Within DFT-HSE06, AgIn2Po3At in P1 is found to have a computed widest gap near the Fermi level of 0.386 eV and a computed gap between filled and empty levels of 0.386 eV.
Co substituting for Ru in Ca2LaRuO6 in R-3 (1 in 4) was studied in DFT-HSE06 (remark: doubtful), where its computed widest gap near the Fermi level equals 1.355 eV and its net spin moment of the cell equals 11 μB.
A neutral Va_Te center (next to 3 Pb and 3 Sn) in Pb₄SnSTe₄ in C2/m, No. 12 (30-atom simulation cell) was studied in DFT-HSE06, where its computed widest gap near the Fermi level equals 0.616 eV and its computed gap between filled and empty levels equals 0.616 eV.
Ga3Al3PAs5 in P1 was studied in AM05, where its computed widest gap near the Fermi level equals 1.139 eV and its computed gap between filled and empty levels equals 1.139 eV.
Within DFT-r2SCAN, an O_Cl center in Rb₂LiLuCl₆ in Fm3̄m, No. 225 (1/24 substitution) is found to have a computed widest gap near the Fermi level of 4.165 eV and a computed gap between filled and empty levels of 1.574 eV.
RbSnBi in P63mc was studied in r2SCAN0, where its computed widest gap near the Fermi level equals 0.569 eV and its computed gap between filled and empty levels equals 0.569 eV.
A Si_Bi center in Na₂Li₂CaBi₂ in R3̄m, No. 166 (1/8 substitution) was studied in DFT-HSE06, where its computed widest gap near the Fermi level equals 0.893 eV and its computed gap between filled and empty levels equals 0.000 eV.
When ZnSe (zincblende, F-43m) is measured, the band gap is 2.7 eV (298 K). ZnSe in Cm, No. 8 was studied in DFT-r2SCAN, where its computed widest gap near the Fermi level equals 1.885 eV and its computed gap between filled and empty levels equals 1.885 eV.
A Li_Hg center in HgZn₃S₃Te in Cm, No. 8 (1/4 substitution) was studied in DFT-PBEsol (remark: doubtful), where its computed widest gap near the Fermi level equals 0.253 eV.
As measured, undoped KF (rock salt, Fm-3m) has a band gap of 10.8 eV (mostly low-temperature values). Within evGW0@r2SCAN, a Br_F center in B2 KF (1/16 substitution) is found to have a computed widest gap near the Fermi level of 9.701 eV and a computed gap between filled and empty levels of 9.701 eV.
As measured, undoped HfO2 (amorphous) has a band gap of 5.7 eV (electron energy loss spectroscopy). Within DFT-HSE06, Ti substituting for Hf in cotunnite HfO2 in Pnma (1 in 16) is found to have a computed widest gap near the Fermi level of 4.295 eV and a computed gap between filled and empty levels of 4.295 eV.
Within r2SCAN+SOC, a Se_O center (site 3 of 5) in triclinic CaGe₂O₅ (3.33% Se doping) (remark: doubtful: the cell isn't fully relaxed) is found to have a computed widest gap near the Fermi level of 2.856 eV and a computed gap between filled and empty levels of 2.856 eV.
Within DFT-HSE06, a Nb_V center in Ag₂VAsO₆ in P1̄, No. 2 (1/4 substitution) is found to have a computed widest gap near the Fermi level of 3.147 eV and a computed gap between filled and empty levels of 3.147 eV.
Within HISS, Fe substituting for Mn (site 1 of 2) in Cs2Mn3Se4 in Ibam (1 in 12) (remark: not the ground state) is found to have a computed widest gap near the Fermi level of 2.771 eV, a computed gap between filled and empty levels of 2.771 eV, a net spin moment of the cell of 59 μB and a largest spin moment on one atom of 4.618 μB.
As measured, undoped BaNb2O6 (C2221) has a band gap of 3.77 eV (powder, diffuse reflectance). Pb substituting for Nb in BaNb2O6 in Pbam (1 in 8) was studied in vdW-DF3-opt2, where its computed widest gap near the Fermi level equals 2.490 eV and its computed gap between filled and empty levels equals 0.000 eV.
SnGe5Se3Te3 in Cm was studied in DFT-HSE06, where its computed widest gap near the Fermi level equals 0.664 eV and its computed gap between filled and empty levels equals 0.664 eV.